Simulation summary

At the r2SCAN level, a substitutional titanium impurity at the lutetium site (TiLu) (site 1 of 2) in LuGaO₃ (P6₃cm) (site fraction 1/6) shows an a-axis length of 5.874 angstrom, a unit-cell parameter c of 11.61 angstrom, an average nearest-neighbor distance at the 7-coordinate dopant site of 2.169 angstrom and a volumetric strain based on volume per atom of -2.069 %.
According to PBEsol, Ru5Pt3 (C2) has an a-axis length of 9.150 angstrom, a length of lattice vector b of 4.707 angstrom, a unit-cell parameter c of 5.446 angstrom and a ∠(a, c) of the conventional cell of 107.9 °.
According to PBE+D3(BJ), ZrTi3N4Cl4 (Cmm2) has an a-axis length of 6.647 angstrom, a length of lattice vector b of 7.953 angstrom, a unit-cell parameter c of 7.843 angstrom, a mass per unit volume of 3.466 g/cc, an average nearest-neighbor distance ⟨dNN⟩ of 2.163 angstrom and an average layer-to-layer distance of 7.843 angstrom.
At the PBEsol level, silver metagermanate (Pmmn) shows an a-axis length of 3.045 angstrom, a length of lattice vector b of 10.96 angstrom, a unit-cell parameter c of 4.852 angstrom, a mass per unit volume of 6.897 g/cc, an average nearest-neighbor distance ⟨dNN⟩ of 1.911 angstrom and a shortest interatomic distance of 1.726 angstrom.
At the PBE level, ordered AlAs₀.₅Sb₀.₅ (Pmn2₁) shows an a-axis length of 4.232 angstrom, a length of lattice vector b of 8.479 angstrom, a unit-cell parameter c of 5.956 angstrom, a mass per unit volume of 3.895 g/cc, an average nearest-neighbor distance ⟨dNN⟩ of 2.533 angstrom and an average distance from As to its 4 nearest neighbors of 2.511 angstrom.
At the PBEsol level, Ga3AlAs3Sb (Pmm2) shows an a-axis length of 4.090 angstrom, a length of lattice vector b of 8.183 angstrom, a unit-cell parameter c of 5.757 angstrom, a mass per unit volume of 5.022 g/cc, an average nearest-neighbor distance ⟨dNN⟩ of 2.475 angstrom and an average distance from As to its 4 nearest neighbors of 2.469 angstrom.
At the r2SCAN level, a substitutional antimony impurity at the tellurium site (SbTe) (next to 2 Cd and 4 Pb) in Pb₄CdTe₅ (I4/m) (site fraction 1/20) shows an a-axis length of 10.14 angstrom, a unit-cell parameter c of 6.490 angstrom, an average nearest-neighbor distance at the 6-coordinate dopant site of 3.095 angstrom and a volumetric strain based on volume per atom of -0.417 %.
At the PBE level, a sheet of Sc₂Se₂Te shows an a-axis length of 3.947 angstrom and a thickness between the outermost atoms of 6.469 angstrom.
In the lab, AgMnPO4 (P-1) shows a = 5.695 Å (single crystal, single-crystal X-ray diffraction, on the paper's own axes). At the r2SCAN level, silver manganese phosphate (P-1) shows an a-axis length of 5.722 angstrom, a length of lattice vector b of 6.627 angstrom and a unit-cell parameter c of 9.666 angstrom.
When Mg (P63/mmc) is measured, a = 3.21, c = 5.21 Å (hcp, 298 K) and the density is 1.74 g/cm³ (cast). At the LDA level, hcp magnesium metal (P6₃/mmc) shows an a-axis length of 3.138 angstrom, a unit-cell parameter c of 5.090 angstrom, a mass per unit volume of 1.859 g/cc, an average nearest-neighbor distance ⟨dNN⟩ of 3.124 angstrom and an average distance from Mg to its 12 nearest neighbors of 3.131 angstrom.
According to PBE, a substitutional copper impurity at the cobalt site (CuCo) in TiCoNiSi₆ (P3m1) (site fraction 1/4) has an a-axis length of 3.712 angstrom, a unit-cell parameter c of 10.84 angstrom, an average nearest-neighbor distance at the 8-coordinate dopant site of 2.384 angstrom and a volumetric strain based on volume per atom of 0.853 %.
According to r2SCAN+D3(BJ), HfZrS4 (P-3m1) has an a-axis length of 3.647 angstrom and a unit-cell parameter c of 11.69 angstrom.
At the PBEsol level, IrCoNiSi₆ (Imm2) shows an a-axis length of 3.824 angstrom, a length of lattice vector b of 5.527 angstrom and a unit-cell parameter c of 11.51 angstrom.
At the PBE+D3(BJ) level, In4TeSeS2 (Cm) shows an a-axis length of 17.04 angstrom, a length of lattice vector b of 4.033 angstrom, a unit-cell parameter c of 6.959 angstrom, a mass per unit volume of 5.128 g/cc, an average nearest-neighbor distance ⟨dNN⟩ of 2.598 angstrom and a ∠(a, c) of the conventional cell of 98.74 °.
At the PBEsol level, SrPb₃S₂Se₂ (R-3m) shows an a-axis length of 4.267 angstrom and a unit-cell parameter c of 41.81 angstrom.
According to PBE+D3(BJ), a substitutional bismuth impurity at the tin site (BiSn) (site 2 of 2) in MoReSn₂S₈ (Pmm2) (site fraction 1/4) has an a-axis length of 3.320 angstrom, a length of lattice vector b of 11.74 angstrom, a unit-cell parameter c of 6.274 angstrom, an average nearest-neighbor distance at the 6-coordinate dopant site of 2.737 angstrom and a volumetric strain based on volume per atom of 1.210 %.
According to PBEsol, Mn₂PtNi₉ (Cmmm) has an a-axis length of 5.012 angstrom, a length of lattice vector b of 15.04 angstrom, a unit-cell parameter c of 3.536 angstrom, a mass per unit volume of 10.38 g/cc, an average nearest-neighbor distance ⟨dNN⟩ of 2.471 angstrom and an average distance from Mn to its 12 nearest neighbors of 2.492 angstrom.
At the PBE+D3(BJ) level, a substitutional iodine impurity at the sulfur site (IS) in tungsten disulphide (P6₃/mmc) (site fraction 1/16) shows an a-axis length of 3.164 angstrom, a unit-cell parameter c of 12.44 angstrom, an average nearest-neighbor distance at the 3-coordinate dopant site of 2.799 angstrom and a volumetric strain based on volume per atom of 3.307 %.
At the PBEsol level, a substitutional titanium impurity at the hafnium site (TiHf) (site 1 of 2) in Hf₂MoSiC₄ (P3m1) (site fraction 1/8) shows an a-axis length of 3.461 angstrom, a unit-cell parameter c of 10.18 angstrom, an average nearest-neighbor distance at the 4-coordinate dopant site of 2.003 angstrom and a volumetric strain based on volume per atom of -2.261 %.
According to PBEsol, Cu substituting for Ni (next to 4 B, 3 Co and 8 Ni) in CoNi3B2 (Fmm2) (16.7% Cu) has an a-axis length of 4.214 angstrom, a length of lattice vector b of 6.975 angstrom, a unit-cell parameter c of 6.967 angstrom, an average nearest-neighbor distance at the 15-coordinate dopant site of 2.461 angstrom and a volumetric strain based on volume per atom of 1.051 %.
At the PBE+D3(BJ) level, a substitutional phosphorus impurity at the selenium site (PSe) in 2H-tungsten(IV) selenide (P6₃/mmc) (site fraction 1/16) shows an a-axis length of 3.281 angstrom, a unit-cell parameter c of 12.58 angstrom, an average nearest-neighbor distance at the 3-coordinate dopant site of 2.412 angstrom and a volumetric strain based on volume per atom of -1.297 %.
At the r2SCAN level, InNa₃O₂ (Pmmm) shows an a-axis length of 3.355 angstrom, a length of lattice vector b of 4.411 angstrom and a unit-cell parameter c of 6.867 angstrom.
According to LDA, Si substituting for Bi (site 1 of 3) in Bi3V3N8 (Pm) (1 in 6) has an a-axis length of 7.586 angstrom, a length of lattice vector b of 3.249 angstrom, a unit-cell parameter c of 8.674 angstrom, an average nearest-neighbor distance at the 3-coordinate dopant site of 1.687 angstrom and a volumetric strain based on volume per atom of -0.355 %.
According to PBE, a substitutional iron impurity at the manganese site (FeMn) in manganese(IV) oxide (P4₂nm) (site fraction 1/12) has an a-axis length of 4.433 angstrom, a unit-cell parameter c of 2.868 angstrom, an average nearest-neighbor distance at the 6-coordinate dopant site of 1.882 angstrom and a volumetric strain based on volume per atom of -0.311 %.
According to r2SCAN+D3(BJ), ScTaS6 (Pm) has an a-axis length of 5.060 angstrom, a length of lattice vector b of 3.449 angstrom, a unit-cell parameter c of 8.978 angstrom, a mass per unit volume of 4.468 g/cc, an average nearest-neighbor distance ⟨dNN⟩ of 2.284 angstrom and a ∠(a, c) of the conventional cell of 97.15 °.
According to PBE, a substitutional hafnium impurity (HfTi) (14-fold site) in titanium (Cmmm) (8.33% Hf doping, +3% biaxial strain in the (10-10) plane) has an a-axis length of 4.717 angstrom, a length of lattice vector b of 7.888 angstrom, a unit-cell parameter c of 2.916 angstrom, an average nearest-neighbor distance at the 14-coordinate dopant site of 3.042 angstrom and a volumetric strain based on volume per atom of 1.416 %.
At the r2SCAN level, ordered CdSe₀.₂₅Te₀.₇₅ (Pm) shows an a-axis length of 7.465 angstrom, a length of lattice vector b of 4.559 angstrom and a unit-cell parameter c of 7.894 angstrom.
At the PBE+D3(BJ) level, Cl substituting for S (site 5 of 8) in Ti2WMoS8 (P3m1) (1 in 24) shows an a-axis length of 3.218 angstrom, a unit-cell parameter c of 23.62 angstrom, an average nearest-neighbor distance at the 3-coordinate dopant site of 2.504 angstrom and a volumetric strain based on volume per atom of -0.672 %.
At the r2SCAN level, a substitutional iron impurity at the aluminum site (FeAl) in zinc-blende aluminium nitride (site fraction 1/27) shows an a-axis length of 4.373 angstrom, an average nearest-neighbor distance at the 4-coordinate dopant site of 1.955 angstrom and a volumetric strain based on volume per atom of 0.423 %.
When LiAg (CsCl type, Pm-3m) is measured, the density is 5.99 g/cm³. At the PBE level, LiAg (R-3m) shows an a-axis length of 4.492 angstrom, a unit-cell parameter c of 5.500 angstrom, a mass per unit volume of 5.950 g/cc, an average nearest-neighbor distance ⟨dNN⟩ of 2.750 angstrom and an average distance from Li to its 8 nearest neighbors of 2.751 angstrom.
As measured, PdSe2 (distorted pyrite-type orthorhombic, Pbca) has a density of 6.77 g/cm³. According to PBE, palladium diselenide (Pa-3) has an a-axis length of 6.268 angstrom, a mass per unit volume of 7.129 g/cc, an average nearest-neighbor distance ⟨dNN⟩ of 2.502 angstrom and a shortest interatomic distance of 2.439 angstrom.
At the PBE+D3(BJ) level, a substitutional phosphorus impurity at the sulfur site (PS) (site 1 of 5) in ordered NbWS₂.₅Se₁.₅ (P3m1) (site fraction 1/15) shows an a-axis length of 3.271 angstrom, a unit-cell parameter c of 24.52 angstrom, an average nearest-neighbor distance at the 3-coordinate dopant site of 2.437 angstrom and a volumetric strain based on volume per atom of -0.074 %.